First-principles data

BiTeS in P21/c | r2SCAN+rVV10 | bulk modulus: 29 GPa
Pb3TiO6 in #12 | r2SCAN+rVV10 | net moment: 0.00 μB per atom
L12 Mn3Ge in Pm-3m, (111) surface | r2SCAN | adsorption energy of whole NH3 in r2SCAN: -0.72 eV
LiGaO2 in Pna21 | r2SCAN, without spin-orbit coupling, over all directions | mean electron mass: 0.42 electron masses
SnGe23O48 in #5 | r2SCANh | volume: 13.7 Å³ per atom
Ta24W7Bi in #225 | r2SCAN | density: 17.21 g/cm³ | energy above competing phases: 63 meV/atom | cohesive energy: 7.78 eV/atom | states at Fermi level: 0.91 per eV per atom
Ca2YSbO6 in #148, (01-12) facet | r2SCAN | surface energy: 1.26 J/m²
SrCuO2(O2) in #2 | r2SCAN+U+rVV10 | largest atomic moment: 0.28 μB | magnetisation: 0.00 T | lead of parallel spins over the best other order: -42 meV per magnetic atom
NaMo3S3 in P63/m, (12-30) surface | r2SCAN (remark: perhaps lowered by a distortion) | surface energy: 0.23 J/m²
Mo12NiSi3 in Pmmm | r2SCAN | energy of formation: -0.24 eV per atom
Ag2CdSnSe3S in #8 | r2SCAN+rVV10 | density: 5.58 g/cm³ | energy above competing phases: 18 meV/atom | cohesive energy: 3.18 eV/atom
Ni7RhGe8 in #2 | r2SCAN | density: 8.38 g/cm³ | energy above competing phases: 0 meV/atom | cohesive energy: 4.62 eV/atom | states at Fermi level: 0.28 per eV per atom
orthorhombic SrSnO3 in Pnma | r2SCAN | density: 6.37 g/cm³ | energy above competing phases: -39 meV/atom | cohesive energy: 5.20 eV/atom [experiment: density 6.434 g/cm³ (perovskite, from unit-cell volume)]
WAl15Bi8As8 in C2 | r2SCAN+rVV10 | volume: 26.9 Å³ per atom
NaAuGe in #44 | r2SCAN | volume: 20.1 Å³ per atom [experiment: volume 20.09 Å³/atom (diffraction)]
LiPuGa4 in #187 | r2SCAN+rVV10 (remark: the magnetic order is undecided) | largest atomic moment: 4.89 μB | magnetisation: 0.54 T | size of the spin polarisation at Fermi level: 84 %
Pd13Ga5 in #12, (11-2) facet | RPBE | adsorption energy of whole O2 in RPBE: -0.32 eV
Sc4AgZn3 in R-3m, (12-38) surface | r2SCAN | surface energy: 1.49 J/m²
antiperovskite Ca3GeN | r2SCAN | volume: 22.0 Å³ per atom [experiment: volume 21.53 Å³/atom (diffraction)]
TiNbMo in #42 | r2SCAN | net moment: 0.00 μB per atom
Mo7ReS16 in Amm2 | r2SCAN+rVV10 | density: 5.25 g/cm³ | energy above competing phases: 40 meV/atom | cohesive energy: 5.05 eV/atom
mullite-type BiMn2O5 | r2SCAN | shear modulus: 75 GPa | Young's modulus: 192 GPa
La9In4 in #87, (100) facet | r2SCAN (remark: perhaps lowered by a distortion) | surface energy: 0.83 J/m²
Nb7Te6 in P-1 | r2SCAN | volume: 23.8 Å³ per atom
Sr3Ir in #63 | vdW-DF-cx | volume: 34.5 Å³ per atom
Zr4CuO2 in #63 | r2SCAN | density: 7.21 g/cm³ | energy above competing phases: 52 meV/atom | cohesive energy: 6.31 eV/atom | states at Fermi level: 0.45 per eV per atom
Ni3Cu4Zn in #123 | r2SCAN | energy of formation: -0.02 eV per atom
AgAu5 in #8 | r2SCAN | shear modulus: 25 GPa | Young's modulus: 71 GPa
AgGeSiP3 in #8, fluorine in an interstitial position (F_i) | a hydrogen-like model (on r2SCAN's band mass) (remark: a hydrogen-like estimate) | defect's acceptor level, above the valence-band top: 0.04 eV | defect's deepest level, from the nearer band edge: 0.04 eV
Ti2Nb2SiC3 in #194 | r2SCAN | shear modulus: 130 GPa | Young's modulus: 331 GPa
Ca6RuO8 in Fm-3m | HSE06 | computed least direct gap: 2.15 eV
CaCu2O2 in #141 | r2SCAN | energy of formation: -1.54 eV per atom